Hf3SnO2(AsO4)4 (Cm) by r2SCAN → mass density 5.72 g/cc, E_hull (compound itself excluded from the hull) 17 meV atom⁻¹, E_coh per atom 5.49 eV atom⁻¹
Ti2CuAl3 (R-3m) by r2SCAN → bulk modulus 127 GPa
Ba3GaN3 (P63/m) by r2SCAN → mass density 5.42 g/cc, E_hull (compound itself excluded from the hull) -11 meV atom⁻¹, E_coh per atom 4.02 eV atom⁻¹
ErNi2B2 (C2/c), H_i defect by r2SCAN (remark: 4f moments left out) → H binding energy (one added atom) -0.26 eV, V(host + one H atom) − V(host) 2.0 Å^3, net cell magnetic moment change ΔM for one added H atom 0.00 μ_B
Cs4Li3CuSe2S2 (P-4m2) by rev-vdW-DF2 → mass density 4.38 g/cc, E_hull (compound itself excluded from the hull) 40 meV atom⁻¹
Ca2LaReO4(PO4)2 (I41/amd) by r2SCAN → calculated bandgap 2.15 eV
MgCd4O5 (R-3m) by HSE06 → calculated smallest direct gap 1.26 eV, calculated SOC-corrected band gap 1.25 eV
AgMg6ScS8 (Fm-3m) by derived from HSE06, and from the study of doping limits (r²SCAN, against HSE06's band edges) → energy difference between the n-type and p-type doping limits 0.11 eV
barium zirconium selenide (Pnma) by r²SCAN+rVV10 → calculated bandgap 0.61 eV
Mg2MnGeO6 (R-3) by r²SCAN+U → cell volume per atom 9.7 Å³/atom
Li4Rh4Pd8Ge3Si3 (C2/m) by r²SCAN+rVV10 → E_form -0.67 eV atom⁻¹
barium cuprate (P42/mmc) by r²SCAN+U → E_hull (compound itself excluded from the hull) 29 meV atom⁻¹
ScZr3Mn2Al6 (P3m1) by r2SCAN → mean formation energy of a set of vacancies 2.15 eV
(111) ScRuCuTe surface (F-43m) by r²SCAN+rVV10 → E_surf 0.59 J/m²
Nb5Ni6Sn6 (Cm) by r2SCAN → cell volume per atom 18.4 Å³/atom
diiron trioxide (C2/m) by r2SCAN → cell volume per atom 13.6 Å³/atom; vs experiment: Fe2O3 (R-3c): volume 10.06 Å³/atom (diffraction)
BiInF8 (P21/c) by HSE06+D3 → calculated bandgap 4.90 eV
TlGdSe2 (Fd-3m) by r2SCAN → bulk modulus 46 GPa
Tb5Mg24 (I-43m) by r2SCAN (remark: 4f moments left out) → total magnetic moment per atom 0.00 μ_B/atom
AcTc2Ge2 (I4/mmm) by r2SCAN (remark: the magnetic order is undecided) → largest local moment 0.96 μ_B, net magnetization 0.25 T, absolute value of the spin polarization at E_F 28 %, ferromagnetic stabilization energy relative to the lowest competing magnetic order 3 meV per magnetic atom
Pb2HfO6 (Pbcn) by HSE06 → calculated bandgap 2.08 eV
Ti4VC4N (I4/m), (001) surface by r2SCAN → work function 3.85 eV
Mg4In34CrSnN40 (Pm) by r2SCAN → cell volume per atom 15.3 Å³/atom
Ta3W5Mo4 (C2/m) by PBEsol → rigidity modulus 129 GPa, tensile modulus 335 GPa